Formula, Symmetry, Case, Theory, Remark, Result, lab value
Ruddlesden–Popper Ti2Sr3O7, "I4/mmm, No. 139", -, LAK, -, electron band mass 0.69 m_0, -
Nb6AlAs, Pm-3, -, PET-OMAD-S (machine-learned potential), -, frequency of the lowest Γ-point optical mode (negative values denote imaginary frequencies) 98.29 1/cm, -
SnZnPAs, "I212121, No. 24", -, PBE, -, unit cell dimension a 5.800 angstrom; b-axis length 5.830 angstrom; c-axis lattice parameter 11.70 angstrom; density 4.870 g/cm3; mean nearest-neighbour distance 2.469 angstrom; minimum distance from Zn to its nearest neighbors 2.405 angstrom, -
MnFePtNi5, Immm, -, MACE-MPA-0 (machine-learned potential), -, "Hill-averaged shear modulus G_H 97.99 GPa; E_VRH 253.1 GPa; highest Γ-point phonon frequency of the simulation cell 268.4 1/cm; energy relative to the Amm2 ordering 0.809 meV atom⁻¹; Poisson's ratio (Hill) 0.292; speed of sound (longitudinal, polycrystalline) 5.665 km/s", -
ZrMoSe3Te, P3m1, -, r2SCAN+rVV10, -, density of electronic states g(E) within roughly 0.2 eV on either side of the Fermi level 0.336 states/eV per atom, -
GaInHgTe4, "I-4, No. 82", -, r²SCAN, doubtful, average high-frequency dielectric constant 9.434; mean long-wavelength refractive index 3.071, -
Cu3NaO2, "R-3m, No. 166", -, PBE, -, cell volume per atom 15.3 Å³/atom, -
B4N3P, "Imm2, No. 44", -, PBE+D3(BJ), doubtful, hole eff. mass (directional harmonic avg.) 0.441 m_0, -
Ge5STe4, "I4/mmm, No. 139", -, PET-MAD-S 1.6 (machine-learned potential), without LO-TO splitting, highest optical phonon frequency at Γ 187 1/cm, -
Al2Ga2PAs3, "P-4m2, No. 115", (001) plane strained biaxially by -1%, r²SCAN, without LO-TO splitting, highest optical phonon frequency at Γ 434 1/cm, -
Sn2TiS3Se3, "P3m1, No. 156", (0001) plane strained biaxially by -0.8%, vdW-DF, doubtful: the gap is so narrow that the bands may be crossed or inverted, calculated minimum vertical band gap 0.274 eV, -
MnP-type FeAs, -, -, PBE, -, longest As–X distance (X = first-shell neighbor) 2.495 angstrom, -
HgCd3S3Se, "P3m1, No. 156", -, PBE, -, cell volume per atom 27.2 Å³/atom, -
CuBaP, "P63/mmc, No. 194", uniaxial strain ∥ [0001]: +1%, PBE, -, calculated bandgap 0.00 eV, -
NiPdPtMn, "Pmmm, No. 47", -, optB86b-vdW, -, net magnetization 1.18 μB per atom, -
Mo3TiN2, "Imm2, No. 44", (001) plane strained biaxially by +1%, PBE, -, density of electronic states g(E) within roughly 0.2 eV on either side of the Fermi level 0.413 states/eV per atom; strain energy per atom 3.969 meV atom⁻¹; mean biaxial stress (tension positive) 5.348 GPa, -
La5Pb3, P63/mcm, -, AM05, -, calculated bandgap 0.00 eV, -
VZrP2Cl2, -, freestanding sheet, MACE-MPA-0 (machine-learned potential), -, heat of formation -0.90 eV atom⁻¹, -
Hf2YKO6, "Fm-3m, No. 225", -, MACE-MPA-0 (machine-learned potential), -, cell volume per atom 13.8 Å³/atom, -
GaIn3P4, "P-43m, No. 215", (111) plane strained biaxially by -2.4%, SevenNet-l3i5 (machine-learned potential), -, cell volume per atom 24.1 Å³/atom, -
NbScBa2O6, "Amm2, No. 38", -, PBE, -, cell volume per atom 14.6 Å³/atom, -
SbVSe4, -, sheet, RPBE, -, density of electronic states g(E) within roughly 0.2 eV on either side of the Fermi level 0.654 states/eV per atom; spin polarization near the Fermi level 39.99 %; largest local magnetic moment (spin contribution) 1.138 μB, -
NaCl-type YSb, -, -, MACE-MPA-0 (machine-learned potential), -, cell volume per atom 30.1 Å³/atom, volume = 29.28 Å³/atom (diffraction)
SiSn, "Pmma, No. 51", (001) plane strained biaxially by +0.75%, PBE, without LO-TO splitting, highest optical phonon frequency at Γ 378 1/cm, -